Computed values

We ran PBE on S replacing O (S_O) (next to 2 Zr) in ordered Zr₀.₅Ti₀.₅O₂ (Pmc2₁) (1 in every 16 substituted) and found that its cell length a is 3.887 Å, its lattice constant b is 9.404 Å, its c is 6.025 Å, its average bond length at the dopant site (2 nearest neighbors) is 2.456 Å and its per-atom volume change ΔV/V0 is -3.321 %.

When Ga₃AsBi₂ (Cm) is calculated with PBEsol, the cell length a is 7.482 Å, the lattice constant b is 12.96 Å and the c is 4.314 Å.

We ran PBEsol on Ta replacing Ti (Ta_Ti) in ordered Ba₀.₅Sr₀.₅Hf₀.₅Ti₀.₅O₃ (I-4) (1 in every 4 substituted) and found that its cell length a is 5.715 Å, its c is 8.113 Å, its average bond length at the dopant site (6 nearest neighbors) is 1.986 Å and its per-atom volume change ΔV/V0 is 1.300 %.

When N replacing O (N_O) (site 3 of 3) in TiSi₂O₆ (C2) (1 in every 24 substituted) is calculated with PBE, the cell length a is 9.485 Å, the lattice constant b is 5.062 Å, the c is 5.799 Å, the average bond length at the dopant site (2 nearest neighbors) is 1.799 Å and the per-atom volume change ΔV/V0 is 0.880 %.

We ran PBEsol on Zn replacing Al (Zn_Al) (site 2 of 2) in ScInAl₂O₆ (R3) (1 in every 8 substituted) and found that its cell length a is 5.134 Å, its c is 13.39 Å, its average bond length at the dopant site (6 nearest neighbors) is 2.061 Å and its per-atom volume change ΔV/V0 is 1.988 %.

When thortveitite-type Zn₂V₂O₇ is calculated with PBEsol, the cell length a is 6.427 Å, the lattice constant b is 8.508 Å, the c is 4.989 Å, the mass density is 4.325 g/cm^3, the average distance from each atom to its closest neighbor is 1.770 Å and the angle β between the conventional lattice vectors a and c is 104.1 deg.

We ran PBE on ordered In₀.₂Al₀.₈Sb (Cm) and found that its cell length a is 7.730 Å, its lattice constant b is 4.463 Å and its c is 18.40 Å.

We ran r2SCAN on S replacing P (S_P) (site 3 of 3) in ordered InP₀.₅As₀.₅ (P1) (1 in every 6 substituted) and found that its cell length a is 4.286 Å, its lattice constant b is 7.378 Å, its c is 11.25 Å, its average bond length at the dopant site (4 nearest neighbors) is 2.666 Å and its per-atom volume change ΔV/V0 is 1.496 %.

When As substituting for S (site 2 of 4) in MgZn3S4 (P3m1) (25% As) is calculated with r2SCAN, the cell length a is 3.829 Å, the c is 13.15 Å, the average bond length at the dopant site (4 nearest neighbors) is 2.466 Å and the per-atom volume change ΔV/V0 is 2.800 %.

When Sn replacing As (Sn_As) in KHgAs (P6₃/mmc) (with 25% tin) is calculated with PBEsol, the cell length a is 4.570 Å, the c is 10.22 Å, the average bond length at the dopant site (3 nearest neighbors) is 2.698 Å and the per-atom volume change ΔV/V0 is 4.875 %.

When In₆NP₅ (P2) is calculated with PBE, the cell length a is 5.812 Å, the lattice constant b is 5.816 Å and the c is 9.143 Å.

When TaSnS₃Se (Pm) is calculated with r2SCAN+D3(BJ), the cell length a is 5.893 Å, the lattice constant b is 3.595 Å and the c is 6.523 Å.

We ran r2SCAN on Ge replacing Al (Ge_Al) in ZnAl₂O₄ spinel (Fd-3m) (1 in every 8 substituted) and found that its cell length a is 8.156 Å, its average bond length at the dopant site (6 nearest neighbors) is 2.047 Å and its per-atom volume change ΔV/V0 is 2.825 %.

When bcc Fe (Im-3m) is calculated with PBE, the cell length a is 2.840 Å, the mass density is 8.096 g/cm^3, the average distance from each atom to its closest neighbor is 2.460 Å and the minimum nearest-neighbour distance is 2.460 Å. Experiment gives Fe (Im-3m) a = 2.87 Å (approximate) and a density of 7.86 g/cm³ (bc cubic, 293 K).

We ran LDA on Na₃Pb₂ (Cmmm) and found that its cell length a is 5.300 Å, its lattice constant b is 15.19 Å, its c is 3.547 Å, its mass density is 5.622 g/cm^3, its average distance from each atom to its closest neighbor is 3.253 Å and its minimum nearest-neighbour distance is 3.239 Å.

We ran r2SCAN on Sn substituting for Si in Ta2Si (I4/mcm) (25% Sn) and found that its cell length a is 6.242 Å, its c is 5.190 Å, its average bond length at the dopant site (10 nearest neighbors) is 2.743 Å and its per-atom volume change ΔV/V0 is 5.275 %.

When Al replacing Sn (Al_Sn) in ordered Sn₀.₂₅Ge₀.₇₅ (P6₃mc) (with 12.5% aluminum) is calculated with PBE, the cell length a is 4.199 Å, the c is 13.88 Å, the average bond length at the dopant site (4 nearest neighbors) is 2.504 Å and the per-atom volume change ΔV/V0 is -1.466 %.

We ran PBE on GeSi₃C₃Sn (P3m1) and found that its cell length a is 3.387 Å and its c is 11.51 Å.

When HfWO₄ (P-1) is calculated with PBE, the cell length a is 5.013 Å, the lattice constant b is 5.138 Å and the c is 5.363 Å.

When Y replacing Hf (Y_Hf) (site 2 of 2) in ordered Hf₀.₇₅Zr₀.₂₅O₂ (Pmm2) (1 in every 6 substituted) is calculated with PBEsol, the cell length a is 3.589 Å, the lattice constant b is 7.227 Å, the c is 5.150 Å, the average bond length at the dopant site (4 nearest neighbors) is 2.238 Å and the per-atom volume change ΔV/V0 is 2.449 %.

We ran PBEsol on NaCl-type CaTe and found that its cell length a is 6.299 Å, its mass density is 4.456 g/cm^3, its average distance from each atom to its closest neighbor is 3.150 Å and its average distance between Te and its 6 nearest neighbours is 3.150 Å. In the lab, it shows a = 6.34 Å (rock-salt, 298 K) and a density of 4.33 g/cm³ (B1).

When AuCu2Sn3 (P-1) is calculated with PBEsol, the cell length a is 4.192 Å, the lattice constant b is 5.177 Å and the c is 11.08 Å.

When Y substituting for Zr in HfZr2TiO8 (P-42m) (1 in 4) is calculated with PBEsol, the cell length a is 5.108 Å, the c is 5.055 Å, the average bond length at the dopant site (8 nearest neighbors) is 2.323 Å and the per-atom volume change ΔV/V0 is 2.882 %.

We ran PBEsol on B2 GdAg (Pm-3m) and found that its cell length a is 3.609 Å, its mass density is 9.366 g/cm^3, its average distance from each atom to its closest neighbor is 3.125 Å and its average distance between Gd and its 8 nearest neighbours is 3.125 Å. Experimentally, GdAg (Pm-3m) has a = 3.653 Å (diffraction).